Benchmark for SrAl2O(BO3)2 (R-3c)

### Volume
| source | value | notes |
|---|---|---|
| r²SCAN+rVV10 | 13.84 Å³/atom | calculated |
| r²SCAN | 13.94 Å³/atom | calculated |
| HSE06 | 13.96 Å³/atom | calculated |
| experiment | 13.76 Å³/atom | diffraction |